With GFN1-xTB (tight binding), we obtain for TiMoS3Se (space group P3m1, #156) (-1.5% axial strain in the [11-20] direction) (remark: doubtful: it relaxed to a cell whose proportions differ from the given one's by over 8%) a calculated min. direct gap of 0.658 eV.
With DFT-r2SCAN, we obtain for Ba3Hf2TiO9 (space group P-3m1, #164) a calculated min. direct gap of 3.319 eV.
With HSE06@PBE, we obtain for MgCdSn2O6 (space group R3, #146) a calculated min. direct gap of 3.202 eV.
With DFT-PBE, we obtain for WMoO6 (space group P4cc, #103) (+1.5% axial strain in the [001] direction) a calculated min. direct gap of 0.842 eV.
Calculations on Ge4S2SeTe (space group Pm, #6) with DFT-HSE06 yield a calculated min. direct gap of 1.302 eV.
With HSE06@PBE, we obtain for α-BeO (+2% axial strain in the [11-20] direction) a calculated min. direct gap of 9.339 eV. In experiments on unstrained BeO (P63mc), the band gap is 10.6 eV.
With DFT (LDA), we obtain for an atomically thin sheet of Ga2SbAsSe3Te3 (remark: doubtful: the gap is so narrow that the bands may be crossed or inverted) a calculated min. direct gap of 0.574 eV.
Calculations on YScIn2N4 (space group Cm, #8) with optB88-vdW yield a calculated min. direct gap of 0.995 eV.
With revPBE+D3(BJ), we obtain for Ga5AlN6 (space group Cm, #8) (-1.2% axial strain in the [010] direction) a calculated min. direct gap of 2.087 eV.
Calculations on Li2VNbO6 (space group Fm-3m, #225) with revTPSS yield a calculated min. direct gap of 0.613 eV.
With DFT-PBE, we obtain for Cd5S3Se2 (space group Cm, #8) (-3% (001) biaxial strain) a calculated min. direct gap of 0.684 eV.
With DFT (LDA), we obtain for CO2 (space group P6222) a calculated min. direct gap of 6.119 eV.
With HSE06@PBE, we obtain for Al3SbAs2 (space group I-4m2, #119) a calculated min. direct gap of 1.871 eV.
Calculations on InScO3 (space group R32, #155) with vdW-DF-cx yield a calculated min. direct gap of 2.915 eV.
Calculations on MgH4O2Cl2 (space group C2/m, #12) with DFT-HSE06 yield a calculated min. direct gap of 6.908 eV.
Calculations on HfCl4 (space group P2/c, #13) with PBE+D3(BJ) yield a calculated min. direct gap of 3.992 eV.
Calculations on BaSrZrTiO6 (space group Pmm2, #25) (+0.75% axial strain in the [001] direction) with vdW-DF-C09 yield a calculated min. direct gap of 2.466 eV.
Calculations on YGaAlN3 (space group Amm2) with LAK (remark: doubtful: the gap is so narrow that the bands may be crossed or inverted) yield a calculated min. direct gap of 0.113 eV.
With PBE0@PBE, we obtain for AlB5N4P2 (space group Cm, #8) (2 GPa) a calculated min. direct gap of 3.043 eV.
Calculations on an atomically thin sheet of WMoS4 with DFT-PBE (remark: doubtful: the gap is so narrow that the bands may be crossed or inverted) yield a calculated min. direct gap of 0.019 eV.
With DFT-HSE06, we obtain for an atomically thin sheet of CaH2O2 a calculated min. direct gap of 5.158 eV.
With HSE06@PBE, we obtain for In3GaSe2S2 (space group P3m1) a calculated min. direct gap of 1.258 eV.
With DFT-HSE06, we obtain for TiGe (space group F-43m, #216) (remark: doubtful: the step to a band edge, which was taken from another method's bands, may not hold here) a calculated min. direct gap of 0.654 eV.
Calculations on α-Si3N4 (space group P31c) with DFT-HSE06 yield a calculated min. direct gap of 6.160 eV. Experiment gives it an optical gap of 5.6 eV (powder, diffuse reflectance edge).